Computed values

DFT-HSE06 gives antifluorite K2Se a computed least direct gap of 3.20 eV and a computed band gap with spin-orbit coupling of 2.96 eV.
DFT-r2SCAN gives Au2NaZn9 in No. 141 a magnetic moment of 0.00 μB per atom.
r2SCAN+rVV10 predicts that BKS2 in No. 167 has a magnetic moment of 0.00 μB per atom.
r2SCAN+rVV10 gives the C2GeTi3(10-11) surface in No. 194 a surface energy of 2.52 J/m².
DFT-r2SCAN gives zinc dissolved at low concentration in Ga2Nb3 in No. 127 a heat of solution of Zn on Nb's site of 0.65 eV, a heat of solution of Zn on Nb's site at saturation of 0.85 eV, a change of volume by one atom of Zn on Nb's site of -1.7 Å³ and a binding energy of Zn on Nb's site with a vacancy of 0.66 eV.
QSGW with the vertex gives Hg2CdZnS4 in I-42m a band gap by QSGW with the vertex of 1.70 eV and a least direct gap by QSGW with the vertex of 1.70 eV.
DFT-HSE06 gives enargite-type Cu3PS4 a computed band gap of 2.26 eV.
DFT-r2SCAN gives Mo3Sb7 in Im-3m a density of 8.51 g/cm³, an energy above competing phases of 1 meV/atom, a cohesive energy of 3.47 eV/atom and a states at Fermi level of 0.90 per eV per atom.
DFT-r2SCAN predicts that Hf2N3Sc in No. 186 has a volume of 11.5 Å³ per atom.
r2SCAN+rVV10 gives InSbSi2Te6 in No. 149 a shear modulus of 14 GPa and a Young's modulus of 35 GPa.
DFT-r2SCAN gives Cu2RbTaTe4 in No. 40 a shear modulus of 9 GPa and a Young's modulus of 24 GPa.
r2SCAN+rVV10 gives the (10-11) surface of NaBS2 in R-3c (remark: about 0.6 eV less on a face of like energy) a semilocal electron affinity of 3.29 eV and a semilocal ionisation energy of 6.04 eV.
DFT-r2SCAN gives the BaZn11(1 0 0) surface in No. 141 a work function of 3.06 eV.
DFT-r2SCAN gives the AlLaSr(11-24) surface in No. 194 a surface energy of 0.75 J/m².
DFT-r2SCAN gives the (010) surface of Cu2SiS3 in Cmc21 a surface energy of 0.40 J/m².
DFT-r2SCAN gives Sc3SiTe2 in P-3m1 a shear modulus of 43 GPa and a Young's modulus of 106 GPa.
r2SCAN+D4 gives 2H-S2Ta (remark: the magnetic order is undecided) a magnetic moment of 0.24 μB per atom.
r2SCAN+rVV10 gives the Bi2Ga4S9(1 0 1) surface in No. 11 a surface energy of 0.36 J/m².
DFT-r2SCAN gives Al8IrY2 in No. 123 a shear modulus of 74 GPa and a Young's modulus of 176 GPa.
As measured, BaSO4 (Pnma) has a volume of 14.44 Å³/atom (diffraction). DFT-HSE06 predicts that BaSO4 in Pnma has a volume of 14.7 Å³ per atom.
r2SCAN+rVV10 predicts that CuIn31P32 in No. 215 has a magnetic moment of 0.00 μB per atom.
When Mo2O8Zr (phase not stated) is measured, the density is 3.9 g/cm³. rev-vdW-DF2 gives Mo2O8Zr in No. 12 a density of 3.89 g/cm³ and an energy above competing phases of 14 meV/atom.
DFT-r2SCAN predicts that Mn3Pt7 in Cmmm has a formation energy of -0.56 eV per atom.
r2SCAN+rVV10 predicts that CuSnZr in No. 62 has a formation energy of -0.46 eV per atom.